Computed values

compound  symmetry  case  method  remark  result  experiment
ordered W0.5Mo0.5Se2  Pmma  2D slab, 4 layers  LDA  -  calculated minimum direct energy gap 1.128 eV  bulk W0.5Mo0.5Se2 (alloy, P63/mmc): smallest direct gap = 1.6 eV (80 K, reflectance)
ordered WS0.25Se1.75  Pm  I replacing Se (site 2 of 7), 1 in 14  rVV10  -  ΔE_sub 1.61 eV  -
ordered InSe0.5S0.5  Pmn21  -  r²SCAN+D3(BJ)-ATM  -  harmonic average of the effective mass of holes over crystal directions 0.448 m0; shear modulus (VRH average) 19.80 GPa; VRH Young's modulus 48.65 GPa; highest Γ-point phonon frequency of the simulation cell 314.0 cm⁻¹; νH 0.228; longitudinal sound speed in the polycrystalline material 3.185 km/s  -
aluminum antimonide  -  film, in (110) orientation,, about 13 Å thick  PBEsol  -  length of lattice vector a 4.361 Å; b 6.168 Å; average distance from each atom to its closest neighbor 2.661 Å; out-of-plane distance between the outermost atoms 11.46 Å  -
breithauptite (NiSb)  P63/mmc  Sn substituting for Sb, 1 in 16  r2SCAN  -  N(E) within ~0.4 eV of EF 0.472 states/eV per atom  -
α-quartz silica (0001) surface  -  9.1 Å film  HSE06@PBE  -  EA 4.11 eV  SiO2 (amorphous): electron affinity = 0.9 eV (300 K, approximate)
SrPd2As2  P4/mmm  In replacing Pd, 12.5% In  PBE  -  N(E) within ~0.4 eV of EF 0.350 states/eV per atom  -
rock-salt LuS  Fm-3m  (110) surface, 7.5 Å film  PBEsol  -  surface energy σ 1.20 J/m²  -
AgCu3O2  -  (0001) film, about 12 Å thick (on the ordered crystal's own axes), with S for the outermost O  PBE  -  ionization energy 5.24 eV  -
alpha-Ti  P63/mmc  -  PBEsol  -  N(E) within ~0.2 eV of EF 1.122 states/eV per atom; average Fermi velocity 2.662 10⁵ m/s  -
hcp cadmium (0001) surface  -  5.6 Å film  SCAN  -  N(E) within ~0.2 eV of EF 0.294 states/eV per atom  -
LaFe2Ge2  I4/mmm  -  optB88-vdW  -  calculated bandgap 0.00 eV  band gap = 0 eV (a metal, no gap)
ordered Ga0.5Al0.5P  R3m  neutral interstitial Li atom, 32-atom cell, from the pure elements  PBEsol  -  formation enthalpy 0.32 eV  -
InGaAl2N4  Pmm2  neutral Ga vacancy, 32-atom cell, from the pure elements  PBE  doubtful: it includes the strain energy of another functional's geometry  formation enthalpy 6.92 eV  -
Sc3Al  Pm-3m  -  LDA  doubtful: it includes the strain energy of another functional's geometry  formation energy -0.27 eV per atom  -
PtSeTe  P3m1  neutral Se vacancy, 27-atom cell  r2SCAN  -  mean radial displacement of the defect's first coordination shell (positive outward) 0.100 Å; maximum displacement of a host atom from its unrelaxed position 0.215 Å  -